TiLa2PbO6 (R-3) | PBEsol | atomic volume 14.7 Å³ per atom
Pd5CuSn6 (P-3m1) | MS2 | atomic volume 19.3 Å³ per atom
HfPbO2S (Pmm2), at p = 4 GPa | MACE-MPA-0 (machine-learned potential) | atomic volume 17.2 Å³ per atom
SnGeSi4N8 (Pm), (001) biaxial strain, ε = +0.5% | GFN1-xTB (tight binding) | atomic volume 11.9 Å³ per atom
C (R-3m), started as R-3m (form 1) | GFN1-xTB (tight binding) | atomic volume 8.7 Å³ per atom; vs lab value: C (Fd-3m): volume 5.67 Å³/atom (323 K, diffraction)
14H-silicon carbide | MEAM (force field) | atomic volume 10.4 Å³ per atom; vs lab value: volume 10.35 Å³/atom (diffraction)
Sc2InGaO6 (R3), -2% biaxial strain in the (11-20) plane | MACE-MPA-0 (machine-learned potential) | atomic volume 11.5 Å³ per atom
18R-zinc sulfide (R3m), (0001) biaxial strain, ε = +0.5% | PBE | atomic volume 20.3 Å³ per atom; vs lab value: unstrained ZnS (P63mc): volume 19.81 Å³/atom (diffraction)
Pb2BaC2O6F2 (R-3m) | rev-vdW-DF2 | atomic volume 13.9 Å³ per atom; vs lab value: volume 14.03 Å³/atom (293 K, diffraction)
Al2NP (R-3m), under uniaxial strain of -0.75% in the [1-100] direction | PET-OMat-S (machine-learned potential) | atomic volume 12.0 Å³ per atom
ordered Bi2Se1.5Te1.5 (Cm) | PBE+D3(BJ) | atomic volume 30.1 Å³ per atom
AlMn2ScC (P4/mmm), ferromagnetically ordered | LDA | atomic volume 12.2 Å³ per atom
strontium peroxide (SrO2) (Cmmm), at p = 4 GPa | PET-OMat-S (machine-learned potential) | atomic volume 14.4 Å³ per atom; vs lab value: SrO2 (I4/mmm) at ambient pressure: volume 13.76 Å³/atom (diffraction)
tin dioxide (SnO2) (C2) | PBE | atomic volume 27.8 Å³ per atom; vs lab value: SnO2 (P42/mnm): volume 11.97 Å³/atom (diffraction)
fluorite-type zirconium dihydride | r2SCAN | atomic volume 9.2 Å³ per atom; vs lab value: ZrH2 (I4/mmm): volume 9.25 Å³/atom (diffraction)
Sn4Se3Te (P4mm) | LDA | atomic volume 27.1 Å³ per atom
fluorite calcium fluoride | PBE | atomic volume 13.9 Å³ per atom; vs lab value: volume 13.50 Å³/atom (100 K, diffraction)
AlBNP (P-6m2) | PET-MAD-S 1.6+D3(BJ) (machine-learned potential) | atomic volume 15.9 Å³ per atom
SnBaN3 (Pm-3m) | r2SCAN | atomic volume 15.5 Å³ per atom
NiRu (P4/mmm) | PBEsol | atomic volume 11.9 Å³ per atom
ZnCaO2 (R3m) | r2SCAN | atomic volume 14.5 Å³ per atom
AlGaIn2O6 (Cm), under uniaxial strain of -3% in the [010] direction | PBEsol | atomic volume 11.5 Å³ per atom
SnZnPAs (Pmm2) | MACE-MPA-0 (machine-learned potential) | atomic volume 24.8 Å³ per atom
Cr4ZnCoO8 (F-43m) | PBE+U | atomic volume 10.9 Å³ per atom
CuTe (F-43m) | PBEsol | atomic volume 24.2 Å³ per atom; vs lab value: CuTe (Pmmn): volume 22.45 Å³/atom (diffraction)
SnCuO2 (Cm) | rVV10 | atomic volume 15.4 Å³ per atom
ordered W0.5Mo0.5B2 (R-3m), (10-10) biaxial strain, ε = +1.5% | PBEsol | atomic volume 9.2 Å³ per atom
ZrPbO2Se (P4mm), (100) biaxial strain, ε = +1% | PBE | atomic volume 20.3 Å³ per atom
bromellite (beryllium oxide), under uniaxial strain of -1.6% in the [0001] direction | PET-OMAD-S+D3(BJ) (machine-learned potential) | atomic volume 6.7 Å³ per atom; vs lab value: unstrained BeO (P63mc): volume 6.90 Å³/atom (diffraction)
AgNa3O2 (R-3m) | PBE+U+D3(BJ) | atomic volume 19.4 Å³ per atom; vs lab value: AgNa3O2 (Ibam): volume 14.74 Å³/atom (diffraction)
ordered Sn0.5Ge0.25Si0.25 (Cm), under uniaxial strain of +1.6% in the [100] direction | GFN1-xTB (tight binding) | atomic volume 27.9 Å³ per atom
tungsten trioxide (WO3) (Pm-3m), under uniaxial strain of -4.5% in the [001] direction | r2SCAN | atomic volume 13.1 Å³ per atom; vs lab value: unstrained WO3 (P21/c): volume 13.22 Å³/atom (diffraction)